Computed values

Compound & Symmetry & System & Functional & Remark & Volume [Å³ per atom] & experiment \\
\hline
cubic xenon & No. 225 & - & rVV10 & - & 54.4 & - \\
trigonal Ti$_{3}$ZrBi$_{2}$P$_{2}$ & No. 156 & - & PET-OMat-S (machine-learned potential) & - & 19.8 & - \\
In2Al2B3N7 & Imm2 & - & r2SCAN & - & 9.5 & - \\
ZrCu2Sn & P63/mmc & -2.4% biaxial strain in the (0001) plane & PBEsol & - & 16.1 & - \\
B2 cobalt monosilicide & - & - & PET-OMat-S (machine-learned potential) & - & 10.8 & - \\
stannite-type copper zinc tin sulphide & - & - & MACE-MPA-0+D3(BJ) (machine-learned potential) & - & 19.6 & Cu2ZnSnS4 (I-4): volume 20.02 Å³/atom (293 K, diffraction) \\
hexagonal UIr$_{3}$B$_{2}$ & No. 191 & - & HSE06 & - & 13.4 & volume 13.24 Å³/atom (diffraction) \\
hexagonal chromous sulfide & No. 194 & - & MACE-MPA-0 (machine-learned potential) & not the ground state & 14.3 & volume 14.81 Å³/atom (diffraction) \\
cubic silicon(IV) chloride & No. 217 & - & LDA & - & 29.2 & - \\
rhombohedral TiRuO$_{3}$ & No. 161 & - & MACE-MPA-0 (machine-learned potential) & - & 10.4 & - \\
orthorhombic Ir$_{6}$GaAl$_{5}$ & No. 65 & - & PBEsol & - & 13.4 & - \\
monoclinic C$_{16}$H$_{6}$S$_{6}$ & No. 15 & at 1.5 GPa & r2SCAN+D4 & - & 11.6 & C16H6S6 (C2/c) at ambient pressure: volume 12.73 Å³/atom (160 K, diffraction) \\
monoclinic Li$_{2}$Ga$_{2}$S$_{3}$Te & No. 5 & - & HSE06 & - & 22.2 & - \\
Au6Sn2Bi3Sb & Amm2 & -1.6% uniaxial strain along [001] & HSE06 & - & 24.3 & - \\
orthorhombic Ta$_{5}$WCo$_{6}$ & No. 71 & - & HSEsol & doubtful: a missing or small moment may come from starting with too little spin, or none & 13.4 & - \\
orthorhombic CrCo & No. 62 & at 10 GPa & PET-MAD-S 1.6 (machine-learned potential) & - & 10.1 & - \\
tetragonal UAsTe & No. 129 & biaxial ε$_{∥}$ = +1.5%, (001) plane & AM05 & - & 23.9 & unstrained UAsTe (P4/nmm): volume 25.36 Å³/atom (diffraction) \\
tetragonal MgCd$_{6}$ZnS$_{8}$ & No. 111 & at 4 GPa & r2SCAN & - & 22.9 & - \\
monoclinic Cs$_{2}$KRbSe$_{6}$ & No. 8 & - & PET-OMAD-S (machine-learned potential) & - & 33.3 & - \\
trigonal Mg$_{3}$Zn$_{3}$S$_{2}$Se$_{4}$ & No. 156 & at 1 GPa & HSE06 & - & 23.1 & - \\
rhombohedral zinc monoselenide & No. 160 & biaxial ε$_{∥}$ = +1%, (0001) plane & PET-OMat-S (machine-learned potential) & - & 24.0 & unstrained ZnSe (F-43m): volume 22.55 Å³/atom (diffraction) \\
tetragonal TiPt$_{8}$ & No. 139 & +0.5% [001] uniaxial strain & EAM (force field) & - & 15.2 & unstrained TiPt8 (I4/mmm): volume 14.96 Å³/atom (diffraction) \\
monoclinic CsPH & No. 12 & - & r2SCAN & - & 27.6 & - \\
PrFe2C2 & I4/mmm & - & PBEsol & - & 11.3 & - \\